We ran r2SCAN, for the best-conducting or the mean polarisation on As1 Cs2 Li2 (I4/mmm) and found that its ħω at interband Im ε = 1 (best-conducting or mean polarization) is 1.32 eV and its energy ħω_pl of the lowest plasma resonance (highest-conductivity or mean polarisation) is 0.94 eV.

When Pt1 Te1 (R-3m) is calculated with rev-vdW-DF2, the magnetic moment is 0.00 μB per atom.

We ran DFT-r2SCAN on a (100) slab of Ga1 Mo4 S4 Se4 (F-43m) and found that its surface energy per unit area is 0.41 J/m².

We ran DFT-r2SCAN on Ga1 Mn3 V2 (Cmmm) and found that its intermediate principal plasma energy normalized to the largest is 0.98, its flat-surface solar absorptance is 48 %, its T_vis (daylight, 10 nm thick film) is 21 %, its −Re(ε)/Im(ε) at a wavelength of 633 nm is 0.00, its reflectance (633 nm) is 50 % and its absolute reflectance anisotropy between polarizations at 633 nm is 2 points.

We ran DFT-r2SCAN on Ba2 Ca1 Ge2 N2 (P21/m) and found that its magnetic moment is 0.00 μB per atom.

When C2 Nb1 Ti1 (R-3m) (pair: Nb Ti) is calculated with a learned potential, in random cells that it relaxed and DFT didn't, the E_ord (MLIP energies, cells relaxed with the MLIP and not DFT) is 1 meV per atom.

We ran DFT-HSE06 on Ba3 P4 Zn2 (C2/m) (temperature: 300) and found that its lattice thermal cond. κ_latt ∥ c (T = 300 K, HSE06, Boltzmann eq.) is 1.60 W/m·K.

When ordered ZnSe0.8S0.2 (I-4) is calculated with DFT-HSE06, the calculated direct gap Eg^dir is 2.50 eV, the bandgap calculated with spin–orbit coupling (SOC) is 2.37 eV, the theoretical density is 4.99 g/cm^3 and the E_compound − E_competing phases is 5 meV per atom. Experimentally, ZnSe0.8S0.2 (P63mc) has a band gap of 2.84 eV (nanostructure, UV-vis absorption edge).

When Dy1 Na1 O6 Sr1 W1 (F-43m) is calculated with r2SCAN+rVV10, the theoretical density is 6.62 g/cm^3 and the E_compound − E_competing phases is 82 meV per atom.

We ran r2SCAN+rVV10 on Ga4 Se7 Sr1 (Pc) and found that its average volume per atom is 26.2 A^3/atom.

We ran DFT-HSE06 on Ba1 Te2 (I4/mcm) and found that its E_form is -1.39 eV/atom.

We ran BSE on r2SCAN on Ba1 Hf4 N6 (Cmcm) (element: N, site: N4) and found that its BSE core-exciton binding energy of the first N K-edge peak is -1.2 eV and its N K-edge linear dichroism is 0.59 Mb.

We ran Boltzmann equation in r2SCAN on Ge1 S4 Zn2 (I-42m) and found that its off-diagonal share of the lattice thermal conductivity at room temperature from r2SCAN Boltzmann transport is 0.65 %, its max-to-min anisotropy ratio of the phonon thermal conductivity at room temperature from r²SCAN BTE calculations is 1.62, its smallest principal value of the lattice thermal conductivity tensor at room temperature calculated with the r²SCAN functional is 10.4 W/m·K, its mean relative phonon linewidth at room temperature (BTE, r2SCAN) is 1.36 % and its κl,avg (300 K, phonon BTE, r2SCAN) is 12.52 W/m·K.

We ran r2SCAN, harmonic on Ca7 Ge3 N2 (Cmmm) and found that its lowest zone-center optical phonon frequency from r2SCAN (imaginary modes shown as negative) is 47 cm⁻¹, its ω_max(Γ) (r2SCAN, no LO-TO splitting) is 485 cm⁻¹, its lowest r2SCAN phonon frequency at zone-boundary points q = G/2 (negative if imaginary) is -30 cm⁻¹, its max. imag. phonon freq. (r2SCAN, listed as negative, 0 if none) is -30 cm⁻¹ and its max. phonon freq. (r2SCAN) is 485 cm⁻¹.

We ran DFT-r2SCAN on Li1 S1 Sc4 Se5 (C2/m) and found that its E_form is -1.93 eV/atom.

When Pr3Ni2B2N3 (I4/mmm) is calculated with DFT-r2SCAN, the smallest principal value of the phonon-limited resistivity tensor at room temperature is 41.45 μΩ·cm.